Simulation summary

Q: What does DFT (LDA) give for a neutral oxygen vacancy in t-zirconium dioxide (supercell size: 24 atoms, chemical potential limit: O-rich)?
A: The E_form is 6.47 eV.

Q: What does DFT (PBEsol) give for α-quartz silicon dioxide?
A: The lattice parameter a is 4.958 Å and the c lattice constant is 5.453 Å.
As measured, SiO2 (P3221) has a = 4.916, c = 5.405 Å (quartz).

Q: What does PET-OMAD-S+D3(BJ) (machine-learned potential) give for the (110) surface of AlSb (space group F-43m) (19.6 Å film)?
A: The surface energy γ is 0.86 J m⁻².

Q: What does optB88-vdW give for N substituting for O (site 1 of 3) in CrO3 (space group Ama2) (16.7% N)?
A: The total spin magnetic moment of the cell is 1 μB and the largest single-site spin moment (m_max) is 0.708 μB.

Q: What does DFT (PBEsol) give for the (11-20) intermetallic AlCu surface (space group P-6m2, No. 187) (film 12.4 angstroms in thickness)?
A: The surface energy γ is 1.28 J m⁻².

Task: estimate the rigid-ion Morse (force field) result for the (001) tetragonal rutile stannic oxide surface (film 6.4 angstroms in thickness).
Answer: surface energy γ 2.42 J m⁻²

Task: estimate the WC result for titanium-site vanadium in intermetallic TiAu4 (space group I4/m, No. 87) (16.7% V-doped).
Answer: density of states N(E) averaged over approximately EF ± 0.4 eV 0.543 states/eV per atom, spin polarization around the Fermi energy 21.07 %, total spin magnetic moment of the cell 2.253 μB and largest single-site spin moment (m_max) 2.228 μB

Q: What does MS2 give for neutral interstitial hydrogen in boron nitride (space group Fmm2, No. 42) ((010)-oriented, in-plane biaxial strain of +0.75%, supercell size 24 atoms) (remark: doubtful: the moment doesn't fit the electron count, so bands are partly filled on this k-mesh)?
A: The total spin magnetic moment of the cell is 0.642 μB and the largest single-site spin moment (m_max) is 0.022 μB.

Q: What does PW91 give for a neutral Fe vacancy in V2FePd (space group P4/mmm) (32-atom cell)?
A: The density of states N(E) averaged over approximately EF ± 0.4 eV is 1.194 states/eV per atom.

Task: estimate the MACE-MPA-0 (machine-learned potential) result for lanthanum tritelluride (space group Cmcm, No. 63) (remark: doubtful: it includes the strain energy of another functional's geometry).
Answer: enthalpy of formation -1.11 eV atom⁻¹

Q: What does PET-OMAD-S (machine-learned potential) give for cadmium tin phosphide (space group P3m1, No. 156)?
A: The volume is 25.3 Å^3/atom.

Q: What does DFT (LDA) give for the neutral aluminum self-interstitial in ordered AlP0.5Sb0.5 (space group P3m1, No. 156) (36 atoms per supercell, pure elements as reference) (remark: doubtful: it includes the strain energy of another functional's geometry)?
A: The E_form is 1.77 eV.

Q: What does DFT (PBE) give for Sc8InGaAl2N12 (space group P-1, No. 2)?
A: The calculated band gap is 0.81 eV.

Task: estimate the DFT (r2SCAN) result for Ag2ZnSiO4 (space group Pc).
Answer: enthalpy of formation -1.63 eV atom⁻¹

Q: What does DFT (r2SCAN) give for As substituting for P (3-fold site) in MoNiP (space group P-62m) (1 in 9) (remark: doubtful: it includes the strain energy of another functional's geometry)?
A: The substitution energy E_sub is 1.19 eV.

Q: What does DFT (LDA) give for Sc substituting for Mo (next to 4 S and 2 Te) in Mo4Te3S5 (space group Cm) (25% Sc)?
A: The calculated energy gap between occupied and unoccupied states is 0.000 eV.

Q: What does MACE-MPA-0 (machine-learned potential) give for cubic vacancy-ordered double perovskite rubidium hexaiodostannate?
A: The volume is 46.3 Å^3/atom.
Measurements on it find a volume of 43.36 Å³/atom (diffraction).

Task: estimate the DFT (PBEsol) result for In5Ga3P3Sb5 (space group Pm, No. 6).
Answer: volume 28.7 Å^3/atom

Task: estimate the DFT (r2SCAN) result for GaAlO3 (space group R-3) (remark: doubtful: it includes the strain energy of another functional's geometry).
Answer: enthalpy of formation -2.73 eV atom⁻¹

Q: What does DFT (PBEsol) give for silicon-site aluminum (5-fold site) in LaIrSi3 (lanthanum iridium silicide) (space group I4mm, No. 107) (16.7% Al-doped)?
A: The density of states N(E) averaged over approximately EF ± 0.4 eV is 0.320 states/eV per atom.

Q: What does PBE+D3(BJ) give for a sheet of Ga4TeSe3 (space group Cm) (1 layer)?
A: The calculated band gap is 1.62 eV.

Task: estimate the DFT (PBEsol) result for intermetallic YNiRh4 (space group Cmmm, No. 65) (remark: doubtful: the cell and its end members may not have kept one structure).
Answer: formation energy referenced to the P6/mmm phases of YNi5 and YRh5 -6.625 meV/atom

Q: What does HSE06+D3(BJ)-ATM give for the (110) ordered Sc0.75In0.25N surface (space group P4/mmm, No. 123) (film 11.4 angstroms in thickness)?
A: The calculated smallest valence-to-conduction band gap at the same k-point is 1.945 eV.

Task: estimate the DFT (r2SCAN) result for a neutral Ru vacancy in ReRuB4 (space group P-6m2) (24-atom cell).
Answer: mean outward displacement of first-shell atoms from the defect site -0.042 Å and max. displacement of host atoms 0.100 Å